First-principles data

Ta2O5 (Pmmn), (010) face, film 6.6 angstroms in thickness by PBE0@PBE -> theoretical smallest direct gap 5.381 eV [experimental value: bulk Ta2O5 (Amm2): band gap 4.0 eV (powder, diffuse reflectance)]
WTaS4 (P-6m2), neutral S monovacancy (next to 3 Ta), 24-atom supercell, elemental reference states by rev-vdW-DF2 -> formation energy 3.03 eV
Bi3SbTe6 (Cm), sheet, 2 layers by HSE06 -> theoretical band gap 0.79 eV
ordered In0.25Al0.75 (P6_3/mmc), (0001) face, film 10.3 angstroms in thickness by AM05 (remark: doubtful: it includes the strain energy of another functional's geometry) -> surface energy 0.70 J/m2
Zn2CdS2Se (P3m1), (11-20) face, film 5.9 angstroms in thickness by r²SCAN -> electron affinity 3.67 eV
PtRu5 (Pmmn), (010) face, film 12.9 angstroms in thickness by PBEsol -> work function 5.29 eV
LiNa2SbO4 (P-6m2), Li-site Zn, (0001) biaxial strain ε∥ = -1% (ordered-cell indexing), 1 of 4 sublattice sites by PBE+D3 (remark: doubtful: it includes the strain energy of another functional's geometry) -> substitution energy -0.38 eV
GeBiInTe4 (R3m), atomically thin sheet, 1-layer-thick film by PBE+rVV10L (remark: doubtful) -> ionization potential 5.02 eV
Ag, (0001) slab, ca. 7 Å thick, outermost silver exchanged for indium by PBE -> work function 3.68 eV
hexagonal diamond Si, (0001) face, H-terminated 12.7 Å slab by SCAN -> ionization potential 4.79 eV
PtSnS4 (P-3m1), S-site Sb (next to 3 Pt), 1-in-16 replacement by r2SCAN+D3(BJ) -> substitution energy 1.03 eV
ordered MgSe0.25Te0.75 (P-4m2), Se-site As, 1-in-4 replacement by LDA -> net spin moment of the cell 1 μB, largest spin moment on one atom 0.304 μB